{"formula": "VNi7", "sg": "#225", "case": "neutral vanadium-on-Ni antisite (next to 12 Ni), supercell of 32 atoms, under nickel-rich conditions", "xc": "PBEsol", "ΔEf [eV]": -1.02}
{"formula": "Y8SiSe3S4", "sg": "#166", "xc": "rMS-RPBEl", "electronic DOS in a window of about ±0.4 eV centered on the Fermi energy [states/eV per atom]": 0.362}
{"formula": "Na10CuAgAs4", "sg": "P2/m", "xc": "PBEsol", "electron band mass [m_e]": 0.13}
{"formula": "YScCu2O4", "sg": "#164", "xc": "HSE06", "a [angstrom]": 3.380, "length of lattice vector c [angstrom]": 11.38, "density ρ [g cm⁻³]": 4.790, "mean nearest-neighbour distance [angstrom]": 1.919, "minimum nearest-neighbour distance [angstrom]": 1.823}
{"formula": "Zr2MoGe2", "sg": "#127", "xc": "PBEsol", "remark": "without LO-TO splitting", "ω_max(Γ) [1/cm]": 299}
{"formula": "W3MoCrN5", "sg": "#156", "case": "W-site Ta (Ta_W) (site 2 of 3), 1/12 substitution", "xc": "MS-PBEl", "remark": "doubtful: it includes the strain energy of another functional's geometry", "ΔE_sub [eV]": -2.33}
{"formula": "YAuBi2", "sg": "#12", "case": "neutral Bi vacancy defect (Vac_Bi) (12-fold site), 32-atom cell, μi = μi(pure element)", "xc": "HSE06", "remark": "doubtful: it includes the strain energy of another functional's geometry", "ΔEf [eV]": 0.55}
{"formula": "Li2HgSiSe4(100) surface", "sg": "#121", "case": "5.7 Å thin film", "xc": "EV93", "ionization potential [eV]": 5.03}
{"formula": "YGa4ScN6", "sg": "C2/m", "xc": "PET-MAD-S 1.6 (machine-learned potential)", "GH [GPa]": 108.9, "Young's modulus E in the Hill approximation [GPa]": 279.3, "highest zone-center phonon frequency of the computed cell [1/cm]": 697.6, "Poisson's ratio νH in the Hill approximation": 0.282, "longitudinal sound speed in the polycrystalline material [km s⁻¹]": 7.458, "polycrystalline transverse sound velocity [km s⁻¹]": 4.108}
{"formula": "Hf2PtS3Se3", "case": "neutral S vacancy (site 2 of 3) in a sheet, 27-atom cell, from the pure elements", "xc": "HSE06", "ΔEf [eV]": 1.95}
{"formula": "MoReS4", "sg": "C2/m", "case": "sheet, 2 layers", "xc": "r2SCAN+D3(BJ)", "computed band gap [eV]": 0.00}
{"formula": "V4MoAl", "sg": "#123", "case": "neutral vanadium-on-Al antisite, simulation box of 24 atoms", "xc": "r2SCAN", "average outward displacement of the defect's nearest neighbors [angstrom]": -0.019, "largest host-atom relaxation distance [angstrom]": 0.073}
{"formula": "L12 Pt3Sn", "xc": "HSE06", "remark": "doubtful: it includes the strain energy of another functional's geometry", "formation energy [eV atom⁻¹]": -0.55, "experiment": "formation enthalpy -200 kJ/mol (give or take 0.022, at 298 K, by direct calorimetry)"}
{"formula": "BiIn2Sb3Te9", "sg": "#8", "case": "nanosheet, 1 monolayer", "xc": "BEEF-vdW", "electron affinity χ [eV]": 4.88}
{"formula": "Cd2ZnTe3", "sg": "#5", "xc": "r2SCAN", "a [angstrom]": 14.35, "b-axis length [angstrom]": 6.398, "length of lattice vector c [angstrom]": 9.070, "angle β between the conventional lattice vectors a and c [°]": 108.6}
{"formula": "Mg2AlNb6C3", "sg": "Cm", "xc": "PET-OMAD-S (machine-learned potential)", "GH [GPa]": 82.90, "Young's modulus E in the Hill approximation [GPa]": 205.5, "highest zone-center phonon frequency of the computed cell [1/cm]": 678.5, "formation energy referenced to the R3m phases of MgNb2C and AlNb2C [meV atom⁻¹]": 4.157, "Poisson's ratio νH in the Hill approximation": 0.239, "longitudinal sound speed in the polycrystalline material [km s⁻¹]": 6.283}